Calculations on Hf3Sc2In3 (Immm) with GGA-PBEsol yield a K0 of 96 GPa.
Calculations on tetragonal Mn3P (I-4, No. 82) (+1.6% [001] uniaxial strain) with PBEsol+DMFT yield a calculated band gap of 0.00 eV. In the lab, unstrained Mn3P (I-4) shows a band gap of 0 eV (a metal, no gap).